formula & space group & case & lab value & functional & remark & result \\
\hline
PdFe & P-6m2 & on the lattice of CoFe & unstrained PdFe (P4/mmm): ordered moment 3.01 μB (for Fe, extrapolated from room temperature to 0 K, by neutron diffraction) & PBEsol & doubtful & maximum local spin moment 1.759 μB \\
Ba$_2$La$_2$MnO$_6$ & I4/mmm & -1.5% axial strain along [110] at fixed cross-section & - & PBEsol & - & maximum local spin moment 3.420 μB; energy difference ΔE with respect to the unstrained lattice 2.458 meV per atom; σ$_{uniaxial}$ (tensile > 0) -2.908 GPa \\
CrVO4-type PVO$_4$ & - & under uniaxial strain of -1.2% in the [100] direction & unstrained PVO4 (Cmcm): ordered moment 0.8 μB (for V, 2 K, neutron powder diffraction) & PBE & not the ground state & maximum local spin moment 1.505 μB; energy difference ΔE with respect to the unstrained lattice 1.078 meV per atom; σ$_{uniaxial}$ (tensile > 0) -2.597 GPa \\
BaNi$_2$V$_2$O$_8$ & R$\bar{3}$ & - & ordered moment 1.55 μB (for Ni, at 8 K, by neutron diffraction, on a powder) & r2SCAN & - & maximum local spin moment 1.640 μB \\
CrSBr & Pmmn & at 4 GPa & CrSBr (orthorhombic FeOCl-type, Pmmn) at ambient pressure: ordered moment 3.09 μB (for Cr, 1.8 K, neutron powder diffraction) & PBEsol & - & maximum local spin moment 2.747 μB \\
LaFeTlO$_4$ & Cmme & - & - & PBE+U & - & maximum local spin moment 4.160 μB \\
MnGaBO$_4$ & Ccc2 & - & - & PBE+U & - & maximum local spin moment 4.650 μB \\
LaBi$_2$FeO$_6$ & R3 & P = 15 GPa & - & PBEsol & - & maximum local spin moment 3.880 μB \\